- orthorhombic BeLiRbO2 (#57): r2SCAN+rVV10 theoretical band gap Eg 2.99 eV
- monoclinic RuSc2Si2 (#12): DFT (PBE) B0 122 GPa
- rhombohedral ScCoF6 (#148): PBE0 mean atomic volume 14.9 Å3/atom
- monoclinic Cr2O5P (#15): r2SCAN+U mean atomic volume 10.9 Å3/atom
- hexagonal Rh3Sr3C2 (#189), no spin: DFT (r2SCAN) ΔHf 0.01 eV/atom
- orthorhombic Pt2MnTi3Si3 (#38): DFT (r2SCAN) total magnetic moment per atom 0.17 μ_B/atom
- rhombohedral Pt2KTe3 (#166): DFT (r2SCAN) calculated density 7.37 g/cm³, E_compound − E_competing phases -42 meV/atom, cohesive energy 3.85 eV/atom
- tetragonal RuNb2B2 (#127): DFT (r2SCAN) mean atomic volume 11.9 Å3/atom
- monoclinic Er2CsCl7 (#5): hybrid DFT (HSE06) (remark: 4f levels left out) theoretical minimum direct band gap 5.88 eV
- rhombohedral Ga2Fe15Ce2 (#166): DFT (r2SCAN) ΔHf 0.00 eV/atom
- hexagonal Al9Fe2Zr8 (#187): DFT (r2SCAN) ΔHf -0.49 eV/atom
- orthorhombic VMnO4 (#74): DFT (r2SCAN) mean atomic volume 10.3 Å3/atom
- orthorhombic HfCs2Te3 (#63): DFT (r2SCAN) total magnetic moment per atom 0.00 μ_B/atom
- monoclinic NbOCl2 (#13): DFT (r2SCAN) mean atomic volume 21.4 Å3/atom
- monoclinic Si3O7H2 (#5): r2SCAN, of the electrons alone, at long wavelengths n 1.518, Δn 0.027; vs experimental value: Si3O7H2 (silhydrite): refractive index 1.466 (at 589 nm, average index)
- Li2SO4·H2O (P21): r2SCAN+rVV10 theoretical band gap Eg 6.50 eV
- monoclinic Al2GaN3 (#8): hybrid DFT (HSE06) theoretical minimum direct band gap 4.72 eV, calculated density 4.28 g/cm³, E_compound − E_competing phases 6 meV/atom; vs experimental value: Al2GaN3 (alloy, P63mc): band gap 4.87 eV (film, optical transmittance and reflectance)
- MnH2 (Fm-3m): r2SCANh maximum local magnetic moment 3.28 μB, magnetic polarization J 2.07 T, lowest energy among non-FM spin configurations, referenced to FM 28 meV per magnetic atom
- Cs3AgSn4 (Pmmn): DFT (PBE) calculated density 4.47 g/cm³, E_compound − E_competing phases -44 meV/atom, cohesive energy 2.47 eV/atom
- monoclinic GdLi3F6 (#11): r2SCAN+rVV10 mean atomic volume 10.6 Å3/atom
- monoclinic HfSrRb2O4 (#13): hybrid DFT (HSE06) theoretical band gap Eg 5.02 eV
- rhombohedral TiCr2MnS6 (#146): DFT (r2SCAN) calculated density 3.75 g/cm³, cohesive energy 4.40 eV/atom
- chalcopyrite InCuS2: r2SCAN+rVV10 B0 77 GPa; vs experimental value: bulk modulus 75 GPa
- SrIn4 (C2/m): DFT (PBE) calculated density 6.19 g/cm³, E_compound − E_competing phases 0 meV/atom, cohesive energy 2.46 eV/atom, density of states at the Fermi level 0.38 per eV per atom
- orthorhombic NiCrP (#62): DFT (r2SCAN) maximum local magnetic moment 2.83 μB, magnetic polarization J 0.99 T, unsigned degree of spin polarisation at EF 75 %, lowest energy among non-FM spin configurations, referenced to FM 69 meV per magnetic atom; vs experimental value: saturation moment per atom 0.272 μB (polycrystal, 4.2 K, SQUID magnetometry)
- Tl2Ca3(CN2)4 (C2/m): r2SCAN+rVV10 ΔHf -0.73 eV/atom
- monoclinic Pd5Cl14 (#12): r2SCAN+rVV10 E_compound − E_competing phases 54 meV/atom, cohesive energy 2.75 eV/atom
- half-Heusler PtScSb: DFT (r2SCAN) 58.4 nm reflectivity calculated with time-dependent DFT 3.6 %, 30.4 nm reflectivity calculated with time-dependent DFT 1.66 %, absorption length at 58.4 nm (TDDFT) 21.0 nm, absorption length at 30.4 nm (TDDFT) 10.5 nm
- Zn2Mo3O8 (P3m1): r2SCAN+U calculated density 6.27 g/cm³, E_compound − E_competing phases 162 meV/atom
- rhombohedral CdF2 (#166): hybrid DFT (HSE06) theoretical minimum direct band gap 5.14 eV; vs experimental value: CdF2 (Fm-3m): smallest direct gap 8.7 eV
- CeWC2 (Pnma): DFT (r2SCAN) ΔHf -0.35 eV/atom
- cubic KRbO (#216): DFT (r2SCAN) calculated density 3.30 g/cm³, E_compound − E_competing phases 12 meV/atom, cohesive energy 2.58 eV/atom